Calculated properties

trigonal Cd5SnS5Te (P3m1) / BEEF-vdW / mean atomic volume: 23.6 Å³/atom
tetragonal Sc5Co4In (P4/mmm) / vdW-DF-cx (remark: doubtful: it includes the strain energy of another functional's geometry) / ΔH_f: -0.41 eV atom⁻¹
cubic W6InSn (Pm-3), in the Nb6InSn lattice / DFT-PBEsol / density of states within about 0.2 eV of the Fermi energy: 0.610 states/eV per atom
orthorhombic MgV2O5 (Cmcm), P = 3 GPa / DFT-PBEsol (remark: doubtful: the result may have an error that comes from the set-up or the analysis) / maximum local spin moment: 0.670 Bohr magnetons
Cs4Au2AsP (Amm2), -2.4% uniaxial strain along [100] / PET-OMAD-S (machine-learned potential) / mean atomic volume: 33.7 Å³/atom
orthorhombic Co2Ag2Sn3 (Amm2) / DFT-PBEsol / magnetic moment per atom: 0.18 μB per atom
B2 yttrium antimonide / RPA@r2SCAN / ΔH_f: -0.94 eV atom⁻¹ [experimental value: YSb (Fm-3m): formation enthalpy -249.3 kJ/mol (powder, high-temperature direct synthesis calorimetry)]
orthorhombic Pd5Al (Cmmm) / DFT-r2SCAN / density: 10.58 g cm⁻³ / average nearest-neighbor distance: 2.688 angstrom / lattice constant a: 3.869 angstrom / unit-cell parameter b: 11.46 angstrom / c: 3.958 angstrom / mean Pd-site bond distance (CN = 12): 2.750 angstrom
CuTiF6 (Immm), on the lattice of CuZrF6 / DFT-PBEsol / magnetic moment per atom: 0.12 μB per atom
rhombohedral GeBi2Se2Te2 (R-3m) / DFT-r2SCAN / mean atomic volume: 28.7 Å³/atom
H-type La2Si2O7 (P-1), -0.8% uniaxial strain along [010] / MACE-MPA-0 (machine-learned potential) / ΔE vs. the undeformed cell: 0.399 meV per atom / applied uniaxial stress (σ > 0 for tension): -1.179 GPa
monoclinic C14H10 (P21), P = 1 GPa / HSE06+D3 / calculated lowest direct band-gap energy E_dir: 3.582 eV
beta-aluminum titanate (Cmcm), under uniaxial strain of +2% in the [001] direction / vdW-DF2 / calculated lowest direct band-gap energy E_dir: 3.322 eV
cubic Fe4Mn8In3Ga (Pm-3m) / PBEsol+DMFT / largest long-lived d-shell local moment in the paramagnetic state: 2.770 Bohr magnetons / max. d-shell μ_inst: 3.155 Bohr magnetons
triclinic CrPtF6 (P-1), AFM stacking of FM (100) layers / DFT-PBEsol / mean atomic volume: 12.3 Å³/atom
orthorhombic PbZn3Se2Te2 (Pmm2) / DFT-PBEsol / average electron effective mass: 0.25 m_e
hexagonal ZrRuSi (P-62m), under uniaxial strain of +1.5% in the [11-20] direction / PBEsol+DMFT / largest long-lived d-shell local moment in the paramagnetic state: 0.117 Bohr magnetons / max. d-shell μ_inst: 1.487 Bohr magnetons / quasiparticle mass renormalization: 1.087
orthorhombic C10H4F2O2S (Pnma), P = 6 GPa / DFT (LDA) / hole eff. mass (directional harmonic avg.): 3.038 m_e
monoclinic Zr2WCo3AlGe2 (Pm) / DFT-r2SCAN / calculated electronic band gap: 0.00 eV
orthorhombic VRhCoPt (Pmmm) / DFT (LDA) / ΔH_f: -0.38 eV atom⁻¹
orthorhombic FeCuGe (Cmcm) / HSEsol / magnetic moment per atom: 0.00 μB per atom
orthorhombic K2PdF3Cl (Amm2) / PET-MAD-S 1.6 (machine-learned potential) / ΔH_f: -2.21 eV atom⁻¹
monoclinic RbKMoCl4Br2 (C2), under uniaxial strain of -2.4% in the [001] direction / HISS / calculated electronic band gap: 2.10 eV
YIn2Ga2N5 (Immm) / DFT-r2SCAN / average electron effective mass: 0.13 m_e
Fe3B (I-42m), -3.6% biaxial strain in the (100) plane, other dimensions held / PET-OMat-S (machine-learned potential) / ΔE vs. the undeformed cell: 29.08 meV per atom / mean biaxial stress (tension positive): -15.72 GPa
Pb2OPo (P4/nmm) / DFT-r2SCAN / hole eff. mass (directional harmonic avg.): 0.212 m_e
rhombohedral silver bismuth telluride (AgBiTe2) (R-3m), initial symmetry R-3m / DFT (LDA) / density of states within about 0.4 eV of the Fermi energy: 0.261 states/eV per atom
rhombohedral GdKS2 (R-3m) / MACE-MPA-0 (machine-learned potential) / ΔH_f: -1.89 eV atom⁻¹
orthorhombic Cd2Hg2SeTe3 (Amm2) / MACE-MPA-0 (machine-learned potential) / lowest ω_opt(Γ) (< 0 if imaginary): 20.59 cm^-1
rhombohedral ordered Hg0.5Zn0.5O (R-3m), (10-10) in-plane biaxial strain of -1.6% / M11-L (remark: doubtful: a label or description may not fit the structure that was computed) / calculated electronic band gap: 1.29 eV
AgNCO (R3m), on the lattice of NaNCO / evGW@r2SCAN / calculated electronic band gap: 4.66 eV
Rb2KAg3Sb2 (R-3m), +2% biaxial strain in the (10-10) plane, other dimensions held / evGW@r2SCAN / calculated lowest direct band-gap energy E_dir: 2.183 eV